DFT results

At the mTASK level, the (100) ordered Mg0.2Cd0.4Hg0.4Se surface (I-4m2) (thickness t = 4.3 Å) shows a theoretical smallest direct gap of 2.276 eV.
At the hybrid DFT (HSE06) level, a neutral Vac_Mn center (site 2 of 2) in AsAuC2Mn4 (P-6m2) (32 atoms/cell) shows a density of states within about 0.4 eV of the Fermi level of 0.346 states/eV per atom, a spin polarisation near the Fermi level of -9.30 %, a net spin moment of the cell of 44.6 μB and a largest spin moment on one atom of 3.231 μB.
At the BEEF-vdW level, the (110) surface of Cu5Al4 (I4/mmm) (22.2 Å film) (remark: doubtful) shows a density of states within about 0.2 eV of the Fermi level of 0.328 states/eV per atom.
According to hybrid DFT (HSE06), Rb3RhH6 (Fm-3m) has a theoretical smallest direct gap of 4.532 eV.
According to vdW-DF3-opt2, a Sc_Ge center in Bi2GeTe4 (R-3m) (1-in-4 replacement) (remark: doubtful: it includes the strain energy of another functional's geometry) has a substitution energy of -2.11 eV.
According to DFT-PBEsol, F8Ni2Pt (C2/m) (remark: not the ground state) has an energy of formation of -1.45 eV/atom.
At the PET-OMat-S (machine-learned potential) level, the (110) NiPtW surface (I4mm) (thickness t = 5.8 Å) shows a surface energy of 2.55 J/m2.
At the DFT-PBEsol level, Ga2Al3N5 (Imm2) shows an energy of formation of -1.15 eV/atom.
At the DFT (LDA) level, the (110) surface of Ti8Ir2Ga (C2/m) (8.2 Å film) shows a work function of 3.03 eV.
At the r2SCAN+rVV10 level, a Pd_Ni center in BNi2Sc (P3_212) (1-in-18 replacement) shows a substitution energy of -0.08 eV.
According to DFT-PBEsol, AlCoGa3RuSc3 (P-6) has a volume of 16.1 Å³/atom.
At the DFT-PBEsol level, a neutral Ta_Si center in CoSiTa4 (I422) (24-site supercell, all Δμ = 0 relative to the elemental phases) shows a defect formation energy of 4.10 eV.
At the DFT-PBEsol level, a neutral In-on-Ca antisite (14-fold site) in Ca5InGa2 (Fmmm) (32-atom cell, from the pure elements) shows a defect formation energy of -0.16 eV.
At the DFT-PBEsol level, Br4Cs3In (I4/mmm) shows an elastic constant C33 of 32.49 GPa, an elastic constant C44 of 2.90 GPa, a highest zone-centre vibration of the computed cell of 92.55 cm⁻¹, a Poisson's ratio (Hill average) of 0.322, a longitudinal speed of sound in a polycrystal of 2.339 km/s and a transverse speed of sound in a polycrystal of 1.198 km/s.
According to rev-vdW-DF2, a neutral Vac_Sn center in Ge10SiSn (P3m1) (48-site supercell, all Δμ = 0 relative to the elemental phases) (remark: doubtful: it includes the strain energy of another functional's geometry) has a defect formation energy of 0.41 eV.
At the BEEF-vdW level, the (100) CoP2U surface (P4/nmm) (thickness t = 5.5 Å) shows a net moment of 0.53 μB/atom.
According to hybrid DFT (HSE06), the (001) Ba2Li3N4Nb surface (C2/c) (thickness t = 9.6 Å) has an ionization energy of 3.46 eV.
At the DFT (r2SCAN) level, the (10-11) O3Pu2 surface (P-3m1) (thickness t = 8.5 Å) (remark: doubtful) shows a density of states within about 0.2 eV of the Fermi level of 0.814 states/eV per atom and a spin polarisation near the Fermi level of 99.99 %.
At the MACE-MPA-0 (machine-learned potential) level, Ca4IrZn (C2/c) (remark: without LO-TO splitting) shows a top optical phonon of 207 cm-1.
According to DFT-PBEsol, Ag substituting for Zn (site 6 of 6) in CdZn3S2Te2 (Cm) (1 in 12) has a substitution energy of 0.82 eV.
At the HSEsol+SOC level, the (001) HgPd surface (P2_13) (thickness t = 13.0 Å) shows a density of states within about 0.2 eV of the Fermi level of 0.228 states/eV per atom.
According to DFT-PBEsol, Co4Zn (I4/m) has a volume of 10.8 Å³/atom.
According to DFT-PBEsol, a Zn_Sn center in Rh3Sn (Pm-3m) (25% Zn doping) has a density of states within about 0.4 eV of the Fermi level of 1.115 states/eV per atom.
At the PET-OMat-S (machine-learned potential) level, Co2Pt3 (Fmmm) shows a bulk modulus of 181 GPa.
At the DFT (r2SCAN) level, a neutral Vac_O center (site 6 of 8) in ordered AlTa0.5Nb0.5O4 (Cm) (36-site supercell, all Δμ = 0 relative to the elemental phases) shows a defect formation energy of 6.69 eV.
At the hybrid DFT (HSE06) level, Ba substituting for Sr in SrB6 (Pm-3m) (1 in 8) shows a theoretical widest gap near the Fermi level of 0.365 eV and a theoretical gap between filled and empty levels of 0.365 eV. Experimentally, undoped SrB6 (cubic hexaboride, Pm-3m) has a band gap of 1.15 eV (single crystal, ARPES).
At the DFT (LDA) level, the (010) surface of Cu2HgGeSSe3 (Cm) (4.0 Å film) shows an electron affinity of 4.79 eV.
At the DFT (r2SCAN) level, a neutral Co_Ir center (next to 2 Co and 10 Ir) in CoIr8 (I4/mmm) (27 atoms/cell) shows a density of states within about 0.4 eV of the Fermi level of 0.982 states/eV per atom, a spin polarisation near the Fermi level of 4.83 % and a largest spin moment on one atom of 1.913 μB.
According to hybrid DFT (HSE06), the (11-20) AlC2GeNb4 surface (P-6m2) (thickness t = 7.9 Å) (remark: doubtful: it includes the strain energy of another functional's geometry) has a surface energy of 2.63 J/m2.
At the DFT (r2SCAN) level, the (101) CuAu-type IrNb surface (thickness t = 11.4 Å) shows a mean distance to the nearest neighbour of 2.674 Å, a distance between the film's outermost nuclei of 9.384 Å and a shortest distance between two atoms of 2.659 Å.
At the SevenNet-l3i5 (machine-learned potential) level, Al2SiSe (I-42d) shows an energy of formation of -0.23 eV/atom.
At the DFT-PBEsol level, the (100) PtRuScSn surface (I-4m2) (thickness t = 4.3 Å) shows a density of states within about 0.2 eV of the Fermi level of 0.357 states/eV per atom.